Co2 Mg1 Sc1 Y1 [I-4m2] was studied in GGA-PBEsol, where its cell volume per atom equals 18 A^3/atom.

In experiments on N1 Ta1 (P-62m), the volume is 11.34 Å³/atom (diffraction). N1 Ta1 [P-62m] was studied in r2SCAN+D3(BJ), where its cell volume per atom equals 11 A^3/atom.

Measurements on unstrained BP (F-43m) find a volume of 11.68 Å³/atom (diffraction). wurtzite BP (-1.2% uniaxial strain parallel to [0001]) was studied in GGA-PBEsol, where its cell volume per atom equals 11 A^3/atom.

Bi1 O2 S1 Y1 [P3m1] was studied in DFT-LDA, where its cell volume per atom equals 17 A^3/atom.

Ba1 Ir1 Rh1 [Imma] was studied in r²SCAN, where its cell volume per atom equals 20 A^3/atom.

Within r²SCAN, Ni5 Ta1 [P-62m] is found to have a cell volume per atom of 11 A^3/atom.

Cd2 Mg1 S6 Zn3 [P3m1] was studied in MACE-MPA-0 (machine-learned potential), where its cell volume per atom equals 23 A^3/atom.

Within HSE, Ge1 Ta2 [I4/mmm] is found to have a cell volume per atom of 17 A^3/atom.

Ba3 Bi2 O5 Se1 [P4/mmm] was studied in GGA-PBEsol, where its cell volume per atom equals 21 A^3/atom.

Measurements on unstrained HgSe (F-43m) find a volume of 27.98 Å³/atom (diffraction). tiemannite (HgSe) ((111) plane strained biaxially by -2%) was studied in WC, where its cell volume per atom equals 29 A^3/atom.

Al1 B3 Ga2 N2 P4 [Cm] ((001) plane strained biaxially by +0.75%) was studied in GGA-PBEsol, where its cell volume per atom equals 13 A^3/atom.

As1 Be2 Ca1 P1 [I4mm] was studied in HSE, where its cell volume per atom equals 16 A^3/atom.